DFT (PBE) predicts that the rutile germanium dioxide(001) surface (4.3 Å thick layer) has an electron affinity of 6.18 eV. MACE-MPA-0 (machine-learned potential) predicts that AgAl6 (space group C2/m, #12) (remark: without LO-TO splitting) has a highest zone-center phonon frequency of 260 cm-1. PBE+D3(BJ) predicts that the (101) face of Bi2O2S (bismuth oxysulfide) (space group I4/mmm, #139) (10.9 Å thick layer) has an ionization energy of 4.71 eV. PBE+D3(BJ) gives a nanosheet of TlGaSeTe (space group P6_3mc, #186) (1 ML) a density of states within about 0.2 eV of the Fermi level of 0.083 states/eV per atom. HSE03 predicts that a sheet of GeSb2SeTe3 (space group R3m) (1 layer) (remark: doubtful) has an electron affinity of 4.13 eV. revPBE gives the Fe_Ga defect in GaAl3N4 (space group P3m1, #156) (on 1 of 4 sublattice sites) a net spin moment of the cell of 5 μB and a largest spin moment on one atom of 3.873 μB. SCAN predicts that the Sn_Na defect in NaH (sodium hydride) (space group Fm-3m, #225) (on 1 of 16 sublattice sites) (remark: doubtful: it includes the strain energy of another functional's geometry) has a substitution energy of 3.78 eV. vdW-DF-cx gives the (100) face of BaH2 (barium hydride) (space group Pnma, #62) (6.6 Å thick layer) (remark: doubtful: it includes the strain energy of another functional's geometry) a surface energy of 0.57 J/m2. DFT (PBEsol) predicts that the (010) face of YTaO4 (yttrium tantalate) (space group P2/c, #13) (5.4 Å thick layer) has a computed band gap of 4.73 eV. As measured, YTaO4 (P2/c) has an optical gap of 5.1 eV (at an unstated temperature, from absorption and luminescence, on a powder). DFT (PBEsol) gives the NbCo6Ge6(10-11) surface (space group P6/mmm, #191) (7.5 Å thick layer) a mean distance to the nearest neighbour of 2.380 Å, a distance between the film's outermost nuclei of 6.281 Å and a shortest distance between two atoms of 2.265 Å. DFT (r2SCAN) gives a sheet of Pb2SSe (remark: doubtful) an electron affinity of 2.74 eV. DFT (PBEsol) gives a vanadium-for-W substitution (site 2 of 3) in TiW3Al2C2 (space group P3m1, #156) (on 1 of 12 sublattice sites) a lattice constant a of 2.985 Å, a lattice constant c of 13.49 Å, a mean distance from the doped site to its 3 nearest neighbours of 2.029 Å and a change in volume per atom of -0.572 %.